First-principles data

formula  symmetry  case  theory  remark  result  experiment
TiPt5  Cmmm  (100) surface, 7.7 Å film  MEAM (force field)  -  surface energy per unit area 2.6 J m-2  -
tetragonal MoNiCu2  P4mm  -  r2SCAN+rVV10  -  formation energy per atom 0.1 eV per atom  -
trigonal TaWN  P31m  -  optB88-vdW  -  DOS near E_F (about ±0.2 eV) 0.489 states/eV per atom  -
orthorhombic Zr3N2  Immm  -  HSE  -  mean atomic volume 14 Å³/atom  -
Li2PdSb  F-43m  neutral Pd vacancy, 32-atom cell, from the pure elements  HSE  doubtful: it includes the strain energy of another functional's geometry  defect formation energy 1.9 eV  -
Ge2SeTe  Pmc21  sheet, 3 layers  r2SCAN+rVV10  doubtful: the cells may differ in a second way, such as a distortion that only some of them made, so their differences needn't come from the stated change  valence band maximum below the vacuum level 4.4 eV  -
orthorhombic AgCoF4  Cmmm  point defect Sn_{Co}, site fraction 1/4  HSE  not the ground state; doubtful: the run may have ended in a false, metastable or unconverged electronic or spin state  calculated widest gap in the density of states around E_F 1.166 eV; calculated E_gap (HOMO-LUMO) 0.000 eV  -
trigonal SrPdIn  P31m  neutral point defect Vac_{In}, 27-atom host supercell  MS-PBEl  -  DOS near E_F (about ±0.4 eV) 0.514 states/eV per atom  -
tetragonal WZnAl2  I-4m2  (100)-oriented surface, 9.2 Å slab  r2SCAN+D3(BJ)  -  DOS near E_F (about ±0.2 eV) 0.400 states/eV per atom  -
Rb2VF4  I4/mmm  Cs substituting for Rb, 1 in 8  HSE  -  calculated widest gap in the density of states around E_F 3.284 eV; calculated E_gap (HOMO-LUMO) 3.284 eV; total magnetic moment per cell 0.000 Bohr magnetons; largest atomic spin magnetic moment 2.432 Bohr magnetons  -
La2PdAl6  -  (10-10) film, ca. 10 Å thick, in the ordered crystal's own setting  optB88-vdW  -  work function Φ 2.8 eV  -
foordite (Nb2SnO6)  -  -  r2SCAN+D3(BJ)  -  mean atomic volume 13 Å³/atom  volume 12.87 Å³/atom (diffraction)